KVH3 (space group Pm-3m, No. 221)
functional: hybrid DFT (HSE06)
largest local spin magnetic moment μ_spin: 2.677 Bohr magnetons

paraelectric hexagonal yttrium manganite
functional: LDA+U
largest local spin magnetic moment μ_spin: 3.874 Bohr magnetons
measured: YMnO3 (hexagonal, P63cm): ordered moment = 2.9 μB (for Mn, 30 K, neutron powder diffraction)

thortveitite-type manganese pyrovanadate
functional: SCAN
largest local spin magnetic moment μ_spin: 4.262 Bohr magnetons
measured: Mn2V2O7 (alpha, triclinic, P-1): ordered moment = 5.19 μB (single crystal, for Mn, 4 K, single-crystal neutron diffraction refinement)

MnCrF5 (space group C2/c, No. 15)
functional: DFT (r2SCAN)
largest local spin magnetic moment μ_spin: 4.610 Bohr magnetons

praseodymium(III) oxide (Pr2O3) (space group P6/mmm, No. 191)
functional: DFT (LDA)
largest local spin magnetic moment μ_spin: 1.860 Bohr magnetons

alpha-sodium manganese dioxide
functional: revPBE+U
remark: not the ground state
largest local spin magnetic moment μ_spin: 3.656 Bohr magnetons
measured: ordered moment = 2.92 μB (for Mn, neutron powder diffraction)

Ca3CoSi2O8 (space group C2/c)
functional: DFT (r2SCAN)
largest local spin magnetic moment μ_spin: 2.720 Bohr magnetons

Mg3NiAs2O9 (space group C2/m, No. 12)
functional: PBE+U
largest local spin magnetic moment μ_spin: 1.820 Bohr magnetons